Simulation summary

formula, space group, case, functional, remark, volume [Å³ per atom], lab value
RbKAgAs, P21/m, -, PBEsol, -, 30.4, -
Cu₂LuLaO₂Te₂, P4mm, -, PBEsol+U, -, 18.8, -
AlInCu₂SeS₃, P1, -, r2SCAN+D3(BJ)-ATM, -, 20.3, -
CuPtHf₄, P4/mmm, -, SevenNet-0 (machine-learned potential), -, 19.4, -
Mn₂Fr₂BrCl₅, Amm2, -, r2SCAN+rVV10, not the ground state, 29.3, -
TiWS3Se, P3m1, -, optB88-vdW, -, 19.5, -
PbPd₅, R32, -, optB88-vdW, -, 16.6, -
Ge₅Sn, P3m1, -, PET-OMat-S (machine-learned potential), -, 26.0, -
B3PAsSb, P3m1, at 8 GPa, PBEsol, -, 13.6, -
HfY₂N₃, I4/mmm, -, r2SCAN, -, 13.5, -
Al₃Ru₄Si, Pmmm, -, r2SCAN, -, 13.0, -
ZrFeRhGa, F-43m, at 12 GPa, PET-OMAD-S (machine-learned potential), -, 13.5, -
HfMgK₂Te₄, I4̄2m, -, HSE06, -, 35.3, -
GeSi4, C2/m, -, r2SCAN, -, 20.6, -
B1 strontium oxide, -, -1.6% (001) biaxial strain, r2SCAN+D3(BJ)-ATM, -, 16.6, "unstrained SrO (Fm-3m): volume 17.19 Å³/atom (298 K, diffraction)"
Ga7P5As2, R3m, -, SevenNet-l3i5+D3(BJ) (machine-learned potential), -, 20.8, -